Calculated properties

Experiment gives SiC (R3m) a volume of 10.35 Å³/atom (diffraction). SiC in Pbca was studied in DFT-HSE06, where its volume equals 10.7 Å³ per atom. Experiment gives ZnSiO3 (C2/c) a volume of 11.05 Å³/atom (diffraction). Within DFT-r2SCAN, zinc metasilicate ilmenite is found to have a volume of 9.0 Å³ per atom. Within r2SCAN+rVV10, Ba3SrAg8Si4S16 in F222, #22 is found to have a volume of 22.4 Å³ per atom. Zn12ScZrTi4O7N11 in Pc was studied in DFT-HSE06, where its volume equals 12.3 Å³ per atom. In the lab, BaCu2O2 (I41/amd) shows a volume of 16.48 Å³/atom (diffraction). Within r2SCAN+rVV10, BaCu2O2 (barium copper oxide) in I41/amd, #141 is found to have a volume of 16.2 Å³ per atom. Ta4Ni25 in I-43m was studied in DFT-r2SCAN, where its volume equals 11.4 Å³ per atom. Pt4Au3In intermetallic in P4/mmm, #123 was studied in DFT-r2SCAN, where its volume equals 16.6 Å³ per atom. SrZnAsH in P4/nmm was studied in DFT-r2SCAN, where its volume equals 18.9 Å³ per atom. Y2Zr4C3N3 in P21/m, #11 was studied in DFT-r2SCAN, where its volume equals 13.4 Å³ per atom. aeschynite-type YCrWO6 was studied in DFT-r2SCAN, where its volume equals 11.4 Å³ per atom. Ta7Nb3C5P6 in P2/m, #10 was studied in DFT-r2SCAN, where its volume equals 13.8 Å³ per atom. Within r2SCAN+rVV10, TlDy4In3Se8 (thallium dysprosium indium selenide) in P-6m2, #187 is found to have a volume of 27.9 Å³ per atom. Within HSEsol, Sb2SiO5 in P21, #4 is found to have a volume of 16.4 Å³ per atom. In experiments on WCoB (Pnma), the volume is 10.20 Å³/atom (diffraction). WCoB (tungsten cobalt boride) in C2/m, #12 was studied in DFT-r2SCAN, where its volume equals 10.2 Å³ per atom. Within DFT-r2SCAN, cadmium metastannate (CdSnO3) in R3c, #161 is found to have a volume of 12.4 Å³ per atom. MgAlSbTe in Pca21, #29 was studied in r2SCAN+rVV10, where its volume equals 31.2 Å³ per atom. Na2BaGeTe4 in I-42m was studied in DFT-PBEsol, where its volume equals 34.3 Å³ per atom. Rb2Sr2Ca5 intermetallic in Cmcm, #63 was studied in r2SCAN+rVV10, where its volume equals 56.5 Å³ per atom. Co19Si8B4 in C2, #5 was studied in DFT-r2SCAN, where its volume equals 9.9 Å³ per atom. Measurements on Si3N4 (P31c) find a volume of 10.49 Å³/atom (diffraction). Within DFT-r2SCAN, α-Si3N4 in P31c is found to have a volume of 10.4 Å³ per atom. Experiment gives NiGa (Pm-3m) a volume of 12.02 Å³/atom (diffraction). B2 NiGa in Pm-3m was studied in revTPSS, where its volume equals 11.8 Å³ per atom. LiMo3Re3Te8 (lithium molybdenum rhenium telluride) in R3, #146 was studied in r2SCAN+rVV10, where its volume equals 24.2 Å³ per atom. HoNi6Pt24Pb intermetallic in Pm-3m, #221 was studied in DFT-r2SCAN, where its volume equals 15.1 Å³ per atom. PbGe5O12 in P-31m, #162 was studied in DFT-r2SCAN, where its volume equals 9.9 Å³ per atom.